[r2SCAN+rVV10] W2Mo2Te5SSe2 (Cm), +2.4% biaxial strain in the (100) plane: hole mass (harmonic mean over directions) = 1.021 m_e, energy relative to the unstrained cell = 14.78 meV/atom, mean in-plane stress, positive in tension = 4.078 GPa
[PET-OMat-S (machine-learned potential)] intermetallic MgMnBi (F4̄3m): longitudinal speed of sound in a polycrystal = 2.814 km/s, transverse speed of sound in a polycrystal = 1.139 km/s, elastic Debye temperature = 133.3 K
[PET-OMat-S (machine-learned potential)] ReCoGe₂ (rhenium cobalt germanide) (P2₁) (remark: without LO-TO splitting): top optical phonon = 293 cm-1
[r2SCAN meta-GGA] W2MoGeSi5 (Cm), +3% biaxial strain in the (001) plane, other dimensions held: density of states within about 0.2 eV of the Fermi level = 0.092 states/eV per atom, energy relative to the unstrained cell = 41.33 meV/atom, mean in-plane stress, positive in tension = 14.90 GPa
[DFT (PBEsol)] CsCNS (Pnma): lattice constant a = 7.931 Å, lattice constant b = 6.231 Å, lattice constant c = 8.249 Å, density = 3.112 g/cm³, mean distance to the nearest neighbour = 1.784 Å, shortest distance from Cs to its first shell of neighbours = 3.120 Å; vs measured: a = 7.978, b = 6.332, c = 8.332 Å (diffraction, on the paper's own axes), density 2.98 g/cm³ (orthorhombic)
[DFT (PBEsol)] yttrium hexaboride (YB₆) (Pm3̄m): lowest optical phonon at the zone centre (negative if imaginary) = 105.5 cm⁻¹
[MACE-MPA-0 (machine-learned potential)] La2YSc3O9 (P-3m1) (remark: without LO-TO splitting): top optical phonon = 813 cm-1
[PBE+D3(BJ)] BrNbP (P6̄m2): density = 5.835 g/cm³, mean distance to the nearest neighbour = 2.582 Å, lattice constant a = 3.264 Å, lattice constant c = 12.57 Å, mean distance from the Br site to its 3 nearest neighbours = 2.652 Å
[rev-vdW-DF2] Al₆SSe₅ (Cm): volume = 24.6 Å³/atom
[r2SCAN meta-GGA] intermetallic AgCu₅Al₂ (R3̄m): density of states within about 0.2 eV of the Fermi level = 0.256 states/eV per atom
[DFT (PBE)] ordered Ba₀.₅Sr₀.₅ZrO₃ (Pmm2) (remark: doubtful: it includes the strain energy of another functional's geometry): energy of formation = -3.27 eV/atom
[B3PW91] ordered Cd₀.₇₅Hg₀.₂₅S₀.₇₅Se₀.₂₅ (Pm), +1.5% [001] uniaxial strain: computed smallest direct gap = 1.563 eV
[PET-OMAD-S (machine-learned potential)] PbSeSnTe (P4/mmm), -3% [001] uniaxial strain: energy relative to the unstrained cell = 11.85 meV/atom, uniaxial stress, positive in tension = -4.501 GPa
[r2SCAN meta-GGA] Co2Pt5RuSi8 (Cm) (remark: doubtful: it includes the strain energy of another functional's geometry): energy of formation = -0.65 eV/atom
[rev-vdW-DF2] Bi2Sb2Se3Te3 (Cm): energy of formation = -0.22 eV/atom
[MACE-MPA-0 (machine-learned potential)] ordered Cd₀.₅Zn₀.₅S₀.₇₅Se₀.₂₅ (P3m1) (remark: without LO-TO splitting): top optical phonon = 300 cm-1
[rev-vdW-DF2] Zn3GeO4 (Cm): volume = 13.1 Å³/atom
[MACE-MPA-0 (machine-learned potential)] RbLaAu₄O₈ (rubidium lanthanum gold oxide) (I4̄): energy of formation = -1.08 eV/atom
[DFT-LDA] intermetallic RuRh (P2/m) (remark: doubtful: it includes the strain energy of another functional's geometry): energy of formation = 0.04 eV/atom
[DFT (PBE)] 19H-SiC (P3m1), +2.4% biaxial strain in the (0001) plane, other dimensions held: mean electron mass = 0.40 m_e; vs measured: unstrained SiC (α, wurtzite, P63mc): electron mass 0.6 m_e
[PBE+U] GdAg₃Br₆ (gadolinium silver bromide) (R3̄): volume = 30.1 Å³/atom
[DFT-LDA] CsCuF₂ (cesium copper fluoride) (R3̄m) (remark: doubtful): hole mass (harmonic mean over directions) = 3.500 m_e
[WC+SOC] BHf₆Sn₂ (P6̄2m): density of states within about 0.2 eV of the Fermi level = 0.519 states/eV per atom
[DFT (PBE)] Co₃Te₄ (cobalt telluride) (Fd3̄m), +3% isotropic strain within the (001) plane: net moment = 0.00 μB/atom